titanium dioxide(B), (001) surface plane, 6.3 Å film by GGA-PBEsol => ionisation energy 6.93 eV [lab value: TiO2 (P42/mnm): ionisation energy = 7.36 eV (single crystal, (001) face, photoelectron spectroscopy)]
MgZnSSe (P3m1), (11-20) surface plane, 10.1 Å film by RPBE+D3 => ionisation energy 5.98 eV
tetragonal silver gallium sulfide, (110) surface plane, 6.1 Å film by GGA-PBEsol => ionisation energy 6.03 eV
BiSbSeTe2 (R3m), sheet, 2 layers by HSE (remark: doubtful) => ionisation energy 5.24 eV
PtPdSe2Te2, two-dimensional (2D) nanosheet by r²SCAN (remark: doubtful) => ionisation energy 5.23 eV
ZnCdO2, (110) film, about 9 Å thick ({100} on the underlying cubic axes), with Sr for the outermost Cd by r²SCAN => ionisation energy 2.53 eV
Nb2HfO6 (P42/mnm), (001) surface, 4.5 Å film by GGA-PBEsol => ionisation energy 4.72 eV
ZrAsBr (P3m1), two-dimensional (2D) nanosheet, 1 layer by GGA-PBEsol (remark: doubtful) => ionisation energy 6.08 eV